intermetallic Zr₂Ni₇ [C2/m]
functional: DFT-PBEsol
a-axis length: 4.630 angstrom
lattice parameter b: 8.111 angstrom
c lattice constant: 6.208 angstrom
theoretical density: 8.791 g cm⁻³
average nearest-neighbor distance: 2.433 angstrom
cell angle beta (conventional cell): 106.0 deg
measured: a = 4.698 Å (experimental cell quoted from ICSD 2778, on the paper's own axes)

Sb3InTe6 [R3m]
functional: r2SCAN+D3(BJ)
a-axis length: 4.279 angstrom
c lattice constant: 61.13 angstrom
theoretical density: 6.403 g cm⁻³
average nearest-neighbor distance: 3.003 angstrom